| Compound | Space group | System | Functional | Remark | Work function [eV] | expt. |
|---|---|---|---|---|---|---|
| α-scandium(0001) slab | - | slab thickness = 12.7 Å | DFT-PBEsol | - | 3.54 | Sc (P63/mmc): work function = 3.5 eV |
| delafossite PdCoO2 | R-3m | (11-20) surface, 5.7 Å film | DFT (LDA) | - | 5.15 | PdCoO2 (R-3m): work function = 7.8 eV (single crystal, (0001) face, scanning tunnelling microscopy) |
| GeSi4C | P3m1 | (11-20) surface, 5.4 Å film | DFT (LDA) | - | 4.71 | - |
| gray antimony (Sb) | - | (10-11)-oriented surface, slab thickness = 10.8 Å | optB86b-vdW | - | 4.70 | Sb (A7, R-3m): work function = 4.56 eV (photoelectric) |
| YSc2N3 | - | (110) film, roughly 9 Å in thickness, corresponding to a {100} face of the cubic parent | DFT-PBEsol | - | 3.26 | - |
| PdNi5 | - | (100) film, about 8 Å thick ({110} on the underlying cubic axes), with Mn for the outermost Ni | DFT (r2SCAN) | - | 3.62 | - |
| monoclinic copper germanium sulfide(010) slab | - | slab thickness = 5.7 Å | DFT-PBE | doubtful | 5.14 | - |
| HfTiSe2Te2 | P2/m | sheet, thickness 1 layer | DFT (LDA) | - | 5.20 | - |
| Fe2CoNi(110) slab | Pmmm | slab thickness = 6.2 Å | DFT-PBE | - | 4.82 | - |
| TaSnTe4 | P2/m | sheet, 2 layers | DFT (LDA) | - | 5.32 | - |
| LuNbSe6 | Pm | sheet, thickness of 2 layers | vdW-DF-C09 | doubtful | 5.64 | - |
| InSn | P63/mmc | (10-10) surface, 12.0 Å film | DFT (r2SCAN) | - | 4.08 | - |
| Ti3S5Se | - | sheet | DFT-PBEsol | - | 5.67 | - |
| gallium bismuthide | - | (110) film, approximately 11 Å thick, with P on the outermost Bi sites | DFT-PBEsol | - | 4.81 | - |
| MgAg2Al(110) slab | Fm-3m | slab thickness = 6.9 Å | DFT-PBE | - | 4.25 | - |
| Pd2GeSi | Pmn21 | (100) surface, 3.5 Å film | DFT-PBEsol | - | 4.72 | - |
| titanium monosilicide(100) slab | Cmmm | slab thickness = 5.4 Å | DFT-PBE | - | 3.90 | - |
| Si2CGe | Pmn21 | (100) surface, 4.9 Å film | DFT-PBEsol | - | 5.02 | - |
| MgCdZnO3(100) slab | P2_1/m | slab thickness = 5.5 Å | DFT-PBEsol | - | 4.09 | - |
| CuMnSe2(11-20) slab | R-3m | slab thickness = 3.7 Å | DFT-PBE | - | 5.26 | - |
| 3R-NbS2 | R3m | sheet, 3 layers | rev-vdW-DF2 | - | 6.32 | - |
| PdSe2 | Pa-3 | (001) surface, 12.4 Å film | DFT-PBEsol | - | 4.86 | PdSe2 (puckered pentagonal layered, Pbca): work function = 4.88 eV (film, 20 layers, Kelvin probe force microscopy) |
| HfTiGe2Si2 | F222 | (110) surface, 4.3 Å film | DFT-PBEsol | - | 4.48 | - |
| tungsten mononitride(10-10) slab | P6_3mc | slab thickness = 9.9 Å | DFT (LDA) | - | 5.09 | WN (phase not stated): work function = 5 eV |
| beta-strontium disilicide(100) slab | I4_1/amd | slab thickness = 8.8 Å | rev-vdW-DF2 | - | 3.40 | - |
| LaIrP(110) slab | I4_1md | slab thickness = 5.8 Å | DFT-PBEsol | - | 3.31 | - |
| nickel monosilicide(010) slab | Pmmn | slab thickness = 8.2 Å | DFT-PBE | - | 4.85 | NiSi (Pnma): work function = 4.82 eV |
| B2 MgAg | Pm-3m | (110) surface, 11.6 Å film | PBEsol+D3 | - | 4.14 | - |
| Cu2Sb | - | (001) film, about 12 Å thick, with As for the outermost Sb | DFT-PBE | - | 4.50 | - |
| CuZnO2 | P3m1 | (11-20) surface, 6.4 Å film | PBE+U | - | 5.83 | - |
| Li3In(110) slab | Fm-3m | slab thickness = 4.7 Å | DFT-PBE | - | 3.13 | - |
| ZrPI | P3m1 | sheet, 3 layers | r²SCAN+rVV10 | doubtful | 6.84 | - |